Calculated properties

orthorhombic yttrium iron nickel germanide Y2FeNiGe4 [#38]; HISS; calculated band gap: 0.00 eV
trigonal Zr5SSe5Te4 [#156]; vdW-DF-C09; calculated band gap: 0.00 eV
monoclinic Sc3AsS [#11]; r2SCAN+SOC; calculated band gap: 0.00 eV
rhombohedral COS [#160], +2% biaxial strain in the (10-10) plane, other dimensions held; DD-r2SCANH; calculated band gap: 8.75 eV
trigonal V2S3Se [#156]; LDA; calculated band gap: 0.00 eV
wurtzite ZnSe [P63mc], -0.75% uniaxial strain along [1-100]; HSE06; calculated band gap: 2.36 eV; vs measured: unstrained ZnSe (wurtzite, P63mc): band gap = 2.8 eV (300 K, direct)
tetragonal Ag-Sn-Bi-Pb compound Ag12Sn2BiPb [#139]; optB88-vdW; calculated band gap: 0.00 eV
tetragonal gallium telluride Ga2Te5 [#87], +3% uniaxial strain along [100]; GW (G0W0 from HSE06); calculated band gap: 1.93 eV; vs measured: Ga2Te5 (I4/m): smallest direct gap = 1.36 eV (film, optical absorption corrected for scattering)
orthorhombic Fe-Pd-Ni compound FePdNi [#63]; r2SCAN; calculated band gap: 0.00 eV
monoclinic lanthanum silicide La5Si4 [#12]; HISS; calculated band gap: 0.00 eV
In4P2BiSb [Pmm2], -1.5% uniaxial strain along [100]; HSE06; calculated band gap: 0.00 eV
orthorhombic Ga2In2PAs3 [#35], P1 order with 67% unlike pairs; HSE06; calculated band gap: 0.92 eV
trigonal GeC [#156]; WC; calculated band gap: 1.80 eV
orthorhombic HfSi3C4 [#38], Pm order; HSE06; calculated band gap: 1.85 eV
V9Nb2 [C2/m], at 12 GPa; SCAN; calculated band gap: 0.00 eV
CdBiO2F [P21/m]; rev-vdW-DF2; calculated band gap: 2.63 eV
tetragonal yttrium gallium tin silicide YGaSnSi [#123], +3% biaxial strain in the (110) plane, other dimensions held; HSE06; calculated band gap: 0.00 eV
rhombohedral barium zirconium nitride BaZrN2 [#166]; HSE06 (remark: doubtful); calculated band gap: 0.42 eV; vs measured: BaZrN2 (P4/nmm): band gap = 1.97 eV (polycrystal, optical absorption edge)
monoclinic gallium bismuth sulfide GaBiS [#12]; optB88-vdW; calculated band gap: 0.15 eV
rhombohedral Hf-Ti-Ir compound Hf3Ti3Ir2 [#155]; r2SCAN; calculated band gap: 0.00 eV
trigonal MoSrTeO6 [#149]; DD-r2SCANH; calculated band gap: 1.80 eV
monoclinic Pd2Ca2TeSeO12 [#5]; PBEsol; calculated band gap: 1.79 eV
tetragonal sodium mercury gallium sulfide NaHg2GaS4 [#121], on the lattice of AgHg2GaS4; HSE06; calculated band gap: 1.92 eV
hexagonal LaSH [#187]; DD-r2SCANH; calculated band gap: 3.18 eV